{"formula": "1T-SnSSe", "xc": "DFT (LDA)", "elastic constant C13 [GPa]": 21.15, "elastic constant C33 [GPa]": 32.92, "elastic constant C44 [GPa]": 12.45, "Poisson's ratio (Hill average)": 0.257}
{"formula": "alpha-AlF3", "case": "[1-100]–[11-20] shear strain: +2.25%", "xc": "DFT (LDA)", "energy relative to the unstrained cell [meV/atom]": 1.264, "shear stress [GPa]": 1.759}
{"formula": "Lu2PdGa8", "sg": "P4/mmm", "xc": "PW91", "volume [Å³ per atom]": 18.5}
{"formula": "cubic diamond (C)", "xc": "SCAN", "volume [Å³ per atom]": 5.6, "experiment": "volume = 5.67 Å³/atom (diffraction)"}
{"formula": "HfNb2TiO8", "sg": "Pmm2", "xc": "DFT-PBEsol", "largest spin moment on one atom [μB]": 0.483}
{"formula": "TaWC2", "sg": "P4/mmm", "xc": "DFT-PBEsol", "elastic Debye temperature [K]": 567.7}
{"formula": "ordered Mg0.5Zn0.5O", "sg": "P3m1", "case": "-3% axial strain in the [0001] direction", "xc": "PBE+D3(BJ)", "energy relative to the unstrained cell [meV/atom]": 3.437, "uniaxial stress, positive in tension [GPa]": -2.599}
{"formula": "orthorhombic perovskite RbNbO3", "case": "-4.5% (001) biaxial strain, out-of-plane dimension fixed", "xc": "PET-OMat-S (machine-learned potential)", "energy relative to the unstrained cell [meV/atom]": 55.88, "mean in-plane stress, positive in tension [GPa]": -15.15}
{"formula": "Zn2C", "sg": "Fm-3m", "xc": "PET-MAD-S 1.6 (machine-learned potential)", "shear modulus (Hill average) [GPa]": 72.69, "Young's modulus (Hill average) [GPa]": 187.9, "elastic constant C11 [GPa]": 304.7, "elastic constant C12 [GPa]": 74.38, "elastic constant C44 [GPa]": 52.94, "Poisson's ratio (Hill average)": 0.293}
{"formula": "SbSe3", "sg": "P4/mmm", "xc": "PET-OMat-S (machine-learned potential)", "remark": "without LO-TO splitting", "highest zone-center phonon frequency [cm⁻¹]": 108}
{"formula": "MgBa2TeO6", "sg": "Fm-3m", "xc": "HSE06@PBE", "calculated smallest direct gap [eV]": 3.469}
{"formula": "CdZn4O5", "sg": "R3m", "xc": "DFT-PBEsol", "volume [Å³ per atom]": 12.6}
{"formula": "YMn6Sn6", "sg": "P6/mmm", "xc": "optB88-vdW", "largest spin moment on one atom [μB]": 2.181, "experiment": "ordered moment = 2.26 μB (single crystal, for Mn, 3 K, saturation magnetization per Mn)"}
{"formula": "rock-salt PbSe", "sg": "Fm-3m", "xc": "PET-OMAD-S (machine-learned potential)", "shear modulus (Hill average) [GPa]": 21.55, "Young's modulus (Hill average) [GPa]": 56.17, "elastic constant C11 [GPa]": 123.2, "elastic constant C12 [GPa]": 9.83, "elastic constant C44 [GPa]": 9.74, "Poisson's ratio (Hill average)": 0.303, "experiment": "shear modulus = 26.2 GPa (isotropic average of measured elastic constants), Young's modulus = 66.9 GPa (clausthalite), C11 = 124 GPa (300 K), C12 = 19 GPa (cubic), C44 = 15.9 GPa (rock salt, 298 K), Poisson's ratio = 0.28"}
{"formula": "PtPdSi4", "sg": "R-3m", "case": "[1-100]–[0001] shear strain: +1.5%", "xc": "DFT-PBE", "density of states within about 0.2 eV of the Fermi level [states/eV per atom]": 0.457, "shear stress [GPa]": -0.199}
{"formula": "TiO2", "sg": "Fd-3m", "xc": "GLLB-SC", "calculated band gap [eV]": 5.75, "experiment": "TiO2 (phase not stated): band gap = 3.2 eV (pure)"}
{"formula": "HgIn2As2Br2", "sg": "C2", "xc": "MACE-MPA-0 (machine-learned potential)", "remark": "doubtful: it relaxed to a cell whose proportions differ from the given one's by over 8%", "shear modulus (Hill average) [GPa]": 5.48, "Young's modulus (Hill average) [GPa]": 14.30, "Poisson's ratio (Hill average)": 0.305, "longitudinal speed of sound in a polycrystal [km/s]": 1.957, "transverse speed of sound in a polycrystal [km/s]": 1.037, "elastic Debye temperature [K]": 106.1}
{"formula": "PbMg4Se5", "sg": "Imm2", "xc": "HSE06@PBE", "calculated smallest direct gap [eV]": 2.290}
{"formula": "ScPb2TaO6", "sg": "Imm2", "case": "Pmm2 chemical order, 100% hetero-pairs", "xc": "DFT-PBEsol", "mean electron effective mass [electron masses]": 0.32}
{"formula": "Sc2InN3", "sg": "C2/m", "case": "-1.5% axial strain in the [001] direction", "xc": "PET-OMat-S (machine-learned potential)", "volume [Å³ per atom]": 11.9}
{"formula": "MnI2", "case": "sheet, uniaxial ε = +2% along the shortest lattice translation", "xc": "DFT-HSE06", "ionization potential [eV]": 6.46}
{"formula": "Ag3SBr", "sg": "R3", "xc": "DFT-HSE06", "calculated smallest direct gap [eV]": 1.723}
{"formula": "TaSi5C5Sn", "sg": "P3", "case": "under uniaxial strain of +3% in the [11-20] direction, other dimensions fixed", "xc": "PET-OMat-S (machine-learned potential)", "energy relative to the unstrained cell [meV/atom]": 9.526, "uniaxial stress, positive in tension [GPa]": 8.053}
{"formula": "ordered Cs0.5K0.5H", "sg": "R-3m", "case": "lattice fixed to that of CsRbH2", "xc": "DFT (LDA)", "calculated smallest direct gap [eV]": 2.272}